We ran PET-MAD-S 1.6 (machine-learned potential) on a (001)-oriented tetragonal AgCuSn surface [I4/mmm] (19.2 Å thin film) and found that its surface energy σ is 0.56 J/m².
When selenium substituting for nitrogen (Se_N) (site 1 of 3) in triclinic Ti₆CN₅ [P-1] (on 1 of 10 sublattice sites) is calculated with GGA-PBEsol, the D(E) averaged from about 0.4 eV below to about 0.4 eV above EF is 0.402 states/eV per atom.
When an ultrathin sheet of monoclinic PbGeO₂ [Pc] (2-layer stack) is calculated with HSE06@PBE, the computed band gap is 2.85 eV.
When the (100) surface of TiNiSi2 [Pmn21] (9.5 Å film) is calculated with DFT-LDA, the D(E) averaged from about 0.2 eV below to about 0.2 eV above EF is 0.486 states/eV per atom.
We ran PBE+rVV10L on orthorhombic TiMo [Cmmm] and found that its D(E) averaged from about 0.2 eV below to about 0.2 eV above EF is 1.225 states/eV per atom and its mean Fermi velocity ⟨vF⟩ is 4.358 10⁵ m/s.
We ran GGA-PBE on a (100)-oriented monoclinic YSc₄N₅ surface [C2/m] (14.1 Å thin film) and found that its computed band gap is 0.32 eV.
We ran GGA-PBEsol on rhombohedral MgCdIn₃AlO₈ [R3m] and found that its E_form is -1.97 eV atom⁻¹.
When a (111)-oriented fluorite calcium difluoride surface (12.5 Å thin film) is calculated with GGA-PBEsol, the computed Eg (direct) is 7.025 eV. Experimentally, bulk CaF2 (Fm-3m) has a smallest direct gap of 12.1 eV (far-UV reflectance).
We ran GGA-PBE on monoclinic In₃AlGaAsSb₄ [Cm] and found that its E_form is -0.15 eV atom⁻¹.
When an ultrathin sheet of monoclinic MoSSe [C2/m] (2-layer stack) is calculated with rev-vdW-DF2, the hole effective mass mh* harmonically averaged over directions is 1.208 m_e.
When a (110)-oriented cubic niobium(IV) carbide surface [F-43m] (5.1 Å thin film) is calculated with GGA-PBEsol, the work function is 3.98 eV. Measurements on NbC (Fm-3m) find a work function of 4.02 eV (298 K).
When neutral selenium on the tellurium site (Se_Te) in trigonal WMoSe₃Te [P3m1] (24-atom supercell, elemental reference states) is calculated with PBE+D3(BJ), the defect formation energy is -0.75 eV.
When an ultrathin sheet of arsenic(III) selenide is calculated with GGA-PBEsol, the computed band gap is 1.72 eV.
When a neutral Nb-on-Ta antisite in Ta2NbN3 [P-6m2] (24-atom cell) is calculated with vdW-DF-cx, the D(E) averaged from about 0.4 eV below to about 0.4 eV above EF is 0.088 states/eV per atom.
We ran LDA (VWN) on a sheet of NiBr2 [R-3m] (1 layer) and found that its largest local spin magnetic moment μ_spin is 1.343 μB.
When trigonal copper gallium disulfide [P3m1] is calculated with GGA-PBE, the atomic volume is 19.4 Å^3/atom. In experiments on CuGaS2 (I-42d), the volume is 18.75 Å³/atom (diffraction).